Calculated properties

At the DFT-PBEsol level, NaLi2MoF6 (R-3) (-3% axial strain in the [0001] direction) shows a frequency of the lowest Γ-point optical mode (negative values denote imaginary frequencies) of 112.5 cm^-1.
According to DSH, In3GaP3As (Cm) (+1.2% biaxial strain in the (001) plane) has a theoretical band gap of 1.10 eV.
According to PET-OMat-S+D3(BJ) (machine-learned potential), delafossite YCuO2 (R-3m) has an average volume per atom of 15.2 A^3/atom.
At the HSE12 level, PbCu2O3 (Cmmm) (lattice parameters set to BaCu2O3 values) shows an average DOS within approximately ±0.2 eV of the Fermi level of 0.197 states/eV per atom.
At the DFT-PBEsol level, Rb2TeCl6 (I4/m) shows a ΔEf of -1.35 eV per atom. As measured, Rb2TeCl6 (Fm-3m) has a formation enthalpy of -1237 kJ/mol, or -1.425 eV/atom (single crystal, 298 K).
According to r2SCAN-L, HfNb2Ru3N6 (P312) has a ΔEf of -0.52 eV per atom.
At the DFT (LDA) level, In4Sb3Se (Pmm2) shows an average DOS within approximately ±0.2 eV of the Fermi level of 0.445 states/eV per atom.
According to DFT-PBEsol, Ni2MoWGe4Si4 (C222) has an average volume per atom of 13.9 A^3/atom.
According to MACE-MPA-0 (machine-learned potential), Mg4Cu4As3P (I4mm) has an average volume per atom of 16.3 A^3/atom.
According to BEEF-vdW, ZrPt2S2Se4 (Cm) has a ΔEf of -0.70 eV per atom.
According to rVV10, MoO2F2 (Pmc21) has a highest Γ-point phonon frequency of the simulation cell of 976.8 cm^-1.
According to mBEEF, Li3Sr3P2Sb (P-62m) has an average electron effective mass of 0.38 m_0.
At the DFT-PBEsol level, LiPt2Au9 (P-3m1) shows a frequency of the lowest Γ-point optical mode (negative values denote imaginary frequencies) of 43.33 cm^-1.
According to revM06, KNa2POS3 (Cm) (+3% biaxial strain in the (001) plane) has a theoretical band gap of 5.83 eV.
At the HSE03 level, ordered W0.25Mo0.75 (C2/m) shows an average volume per atom of 15.5 A^3/atom.
At the DFT-PBEsol level, LiInSb (P-3m1) shows a stiffness matrix element C44 of 21.21 GPa, a Poisson's ratio νH in the Hill approximation of 0.266, a polycrystalline longitudinal sound velocity of 3.523 km/s, a transverse wave speed cT in a polycrystalline solid of 1.989 km/s and an elastic-constant Debye temperature TD of 219.0 K.
According to r2SCAN+rVV10, Ir2CuZn (P4mm) (+0.75% axial strain in the [100] direction) has an average DOS within approximately ±0.2 eV of the Fermi level of 0.709 states/eV per atom, a mean Fermi speed of 3.728 10⁵ m/s, an E_strain of 0.685 meV/atom and an axial stress under uniaxial loading (tensile positive) of 2.005 GPa.
According to DFT (LDA), NaCl-type LaSe has an average volume per atom of 26.7 A^3/atom. As measured, it has a volume of 27.82 Å³/atom (diffraction).
According to DFT-PBEsol, K3In2I5 (C2/m) has a mean K–neighbor distance (6 nearest neighbors) of 3.488 Å.
According to CHGNet 0.3.0+D3(BJ) (machine-learned potential), HfVI6 (C2/m) (+1.5% biaxial strain in the (0001) plane) has an average volume per atom of 34.5 A^3/atom.
At the DFT-PBEsol level, hexagonal VSi2 (+2.4% axial strain in the [11-20] direction) shows a frequency of the lowest Γ-point optical mode (negative values denote imaginary frequencies) of 155.0 cm^-1.
According to PET-MAD-S 1.6 (machine-learned potential), Cs2SrSn2S4 (C2/m) has a G_VRH of 8.72 GPa, an aggregate Young's modulus Y (VRH) of 22.83 GPa, a highest Γ-point phonon frequency of the simulation cell of 283.0 cm^-1, a Poisson's ratio νH in the Hill approximation of 0.310, a polycrystalline longitudinal sound velocity of 2.785 km/s and a transverse wave speed cT in a polycrystalline solid of 1.462 km/s.
According to r2SCAN+D3(BJ), InSiS3 (P-31m) (biaxially strained by +0.5% in the (0001) plane) (remark: without LO-TO splitting) has a highest phonon wavenumber at q = 0 (without LO–TO splitting) of 591 cm^-1.
At the r2SCAN+D3(BJ) level, Sn2O3 (C2/m) (biaxially strained by -1% in the (001) plane) shows a lattice parameter a of 14.43 Å, a length of lattice vector b of 3.182 Å, a c of 7.877 Å, a density of 6.115 g/cm^3, an average distance from each atom to its closest neighbor of 2.068 Å and a shortest O nearest-neighbour distance of 2.038 Å.